Calculated properties

Q: What does LDA give for CdBe$_{3}$S$_{3}$Se in Pmm2 (under uniaxial strain of -1.5% in the [100] direction) (remark: without LO-TO splitting)?
A: The highest Γ-point phonon frequency is 630 cm⁻¹.

Q: What does SCAN give for CsCl-type MnPd (under biaxial strain of +1.2% in the (001) plane) (remark: not the ground state; doubtful)?
A: The average band velocity magnitude at E$_{F}$ is 6.515 10⁵ m/s.

Task: estimate the PBEsol result for In$_{2}$Te$_{5}$ in I4/m.
Answer: volume 33.2 A^3/atom
When In2Te5 (C2/c) is measured, the volume is 35.19 Å³/atom (diffraction).

Task: estimate the LDA result for ordered Na$_{0.5}$K$_{0.5}$H in R3m.
Answer: minimum optical phonon frequency ω$_{min}$ at the Γ point (imaginary modes negative) 76.17 cm⁻¹, average high-frequency dielectric constant 3.224, n$_{avg}$ (long-wavelength limit, mean over directions) 1.796 and refractive index difference n$_{e}$ − n$_{o}$ -0.021